Calculated properties

crystal & symmetry & case & theory & remark & result & lab value \\
\hline
tetragonal Rb$_{2}$NaLiS$_{2}$ & P$\bar{4}$m2, tetragonal & - & PBEsol & - & second-order elastic constant C$_{13}$ 19.13 GPa; second-order elastic constant C$_{33}$ 38.56 GPa; second-order elastic constant C$_{44}$ 11.52 GPa; Hill-averaged Poisson ratio 0.281; longitudinal acoustic velocity (polycrystalline average) 3.888 km s⁻¹; v$_{t}$ (polycrystal) 2.146 km s⁻¹ & - \\
hexagonal TaSnSe$_{2}$ & P$\bar{6}$m2, hexagonal & - & HISS & - & second-order elastic constant C$_{13}$ 21.05 GPa; second-order elastic constant C$_{33}$ 169.9 GPa; second-order elastic constant C$_{44}$ 9.49 GPa; Hill-averaged Poisson ratio 0.314 & - \\
rhombohedral ThOsH$_{6}$ & R$\bar{3}$m, rhombohedral & (10$\bar{1}$0)-plane biaxial strain: +1% & MS-B86bl & - & strain energy 0.943 meV/atom; mean in-plane stress σ$_{∥}$ (positive = tensile) 2.009 GPa & - \\
monoclinic InAlB$_{2}$N$_{4}$ & Pm, monoclinic & under uniaxial strain of -1.5% in the [001] direction & PBEsol & - & volume per atom 9 Å³/atom & - \\
rhombohedral Fr$_{4}$ZnSb$_{2}$ & R$\bar{3}$m, rhombohedral & - & PBEsol & - & lowest zone-center optical phonon frequency (negative if imaginary) 18.88 cm^-1 & - \\
SbI3Br2Cl6 & P-1 & at 4.5 GPa & r²SCAN+D3(BJ) & - & lowest zone-center optical phonon frequency (negative if imaginary) 59.39 cm^-1 & - \\
RbKAuAs & P21/m & - & optB88-vdW & - & Debye temperature (elastic) 145.0 K & - \\
monoclinic Na$_{2}$Pb$_{2}$S$_{3}$ & C2/m, monoclinic & under uniaxial strain of +0.75% in the [001] direction & optB88-vdW & - & calculated minimum direct energy gap 1.324 eV & - \\
monoclinic InBPSb & P2$_{1}$/m, monoclinic & - & OFR2 & - & volume per atom 21 Å³/atom & - \\
rhombohedral In$_{2}$Al$_{2}$P$_{3}$As & R3m, rhombohedral & - & PBEsol & - & enthalpy of formation -0.3 eV per atom & - \\
rhombohedral NiAuAg$_{2}$ & R3m, rhombohedral & - & SOGGA & - & mean density of states in a window of roughly ±0.2 eV centred on E$_{F}$ 0.630 states/eV per atom; average Fermi velocity 4.957 10⁵ m/s; spin polarization near E$_{F}$ -33.00 %; max. atomic spin moment m$_{s}$ 0.306 Bohr magnetons & - \\
CsCl-type ruthenium monoaluminide & - & (110)-plane biaxial strain: -0.75% & PET-MAD-S 1.6 (machine-learned potential) & - & lowest zone-center optical phonon frequency (negative if imaginary) 318.9 cm^-1 & - \\
La3LuO6 & P3m1 & +1.2% uniaxial strain along [0001] & PBEsol & - & lowest zone-center optical phonon frequency (negative if imaginary) 56.73 cm^-1; ε$_{∞}$ (isotropic average) 4.830; n$_{avg}$ (long-wavelength limit, mean over directions) 2.198; birefringence (n$_{e}$ − n$_{o}$) -0.030 & - \\
wurtzite MgTe & P63mc & - & PBEsol & - & volume per atom 33 Å³/atom & volume 33.00 Å³/atom (diffraction) \\
tetragonal iron monosulfide & P4/nmm, tetragonal & - & r2SCAN & - & mean density of states in a window of roughly ±0.4 eV centred on E$_{F}$ 0.576 states/eV per atom & - \\
LaRhGa & C2/m & - & r2SCAN & - & enthalpy of formation -0.8 eV per atom & - \\
KTlSn2Br6 & R3 & - & r2SCAN & doubtful: it relaxed to a cell whose proportions differ from the given one's by over 8% & electron band mass 0.62 m_0 & - \\
hexagonal SiGe & P$\bar{6}$m2, hexagonal & under +2.4% shear between [0001] and [11$\bar{2}$0] & DD-r²SCANH & - & calculated bandgap energy 0.9 eV & Si0.5Ge0.5 (alloy, amorphous): optical gap 1.45 eV (film, hydrogenated a-Si,Ge:H, about 50 at.% Ge, glow discharge, Tauc plot) \\
tetragonal YTi$_{2}$Mn$_{3}$ & P4/mmm, tetragonal & - & PET-OMat-S (machine-learned potential) & - & enthalpy of formation 0.0 eV per atom & - \\
Nb5In & P-62m & on the lattice of Zr5In & PBEsol & - & avg. NN distance r$_{NN}$ 3.098 Å; mean Nb-site bond distance (CN = 12) 3.146 Å & - \\
cubic HfZn$_{3}$ & Pm$\bar{3}$m, cubic & - & LDA & without LO-TO splitting & maximum zone-center phonon frequency (no LO-TO splitting) 201 cm^-1 & - \\
tetragonal Ba$_{4}$Ca$_{2}$HfO$_{8}$ & I4/mmm, tetragonal & - & LDA & - & volume per atom 18 Å³/atom & - \\
hexagonal Cs$_{3}$AgTe & P6$_{3}$/m, hexagonal & under uniaxial strain of -1% in the [0001] direction & SevenNet-0 (machine-learned potential) & - & volume per atom 50 Å³/atom & - \\
tetragonal HfGa$_{2}$Al & I4/mmm, tetragonal & - & PET-OMat-S (machine-learned potential) & - & lowest zone-center optical phonon frequency (negative if imaginary) 84.96 cm^-1 & - \\
Sc4SnN2Se & P-6m2 & - & r2SCAN & - & volume per atom 16 Å³/atom & - \\
trigonal yttrium monoaluminate & P3m1, trigonal & - & MACE-MPA-0 (machine-learned potential) & - & incompressibility 83 GPa & YAlO3 (Pnma): bulk modulus 204 GPa (room-temperature measured value quoted from Poirier) \\
orthorhombic NaO$_{8}$ & F222, orthorhombic & - & HSE06 & doubtful: it relaxed to a cell whose proportions differ from the given one's by over 8% & mean density of states in a window of roughly ±0.2 eV centred on E$_{F}$ 0.261 states/eV per atom & - \\
cubic MgCa$_{3}$O$_{4}$ & P$\bar{4}$3m, cubic & with the lattice vectors of MgCd$_{3}$O$_{4}$ & HSE06 & - & lowest zone-center optical phonon frequency (negative if imaginary) 154.3 cm^-1 & - \\
tetragonal RbKLi$_{2}$Se$_{2}$ & P4mm, tetragonal & - & r²SCAN+D3(BJ) & doubtful: it includes the strain energy of another functional's geometry & enthalpy of formation -1.4 eV per atom & - \\
hexagonal VNiSi & P6$_{3}$/mmc, hexagonal & - & SOGGA & - & enthalpy of formation -0.6 eV per atom & - \\
monoclinic Ba$_{5}$N$_{2}$S$_{2}$ & C2/m, monoclinic & - & PBEsol & - & direction-averaged hole mass m$_{h}$ (harmonic mean) 1.890 m_0; modulus of rigidity (Hill average) 14.90 GPa; aggregate Young's modulus Y (VRH) 39.85 GPa; max. Γ phonon freq. (computed cell) 344.9 cm^-1; Hill-averaged Poisson ratio 0.338; longitudinal acoustic velocity (polycrystalline average) 3.486 km s⁻¹ & - \\
ZrPtO4 & I41md & - & PBEsol & - & incompressibility 228 GPa & - \\